DFT results

DD-RSH-CAM run on ordered Mg0.2Zn0.8O [I4/mmm] finished: calculated band-gap energy = 4.55 eV; vs experiment: Mg0.2Zn0.8O (wurtzite, P63mc): band gap 3.58 eV (film, 300 K, UV-Vis transmittance and reflectance)
BEEF-vdW run on VSe2 [P6_3mc] finished: mean atomic volume = 22.1 Å³ per atom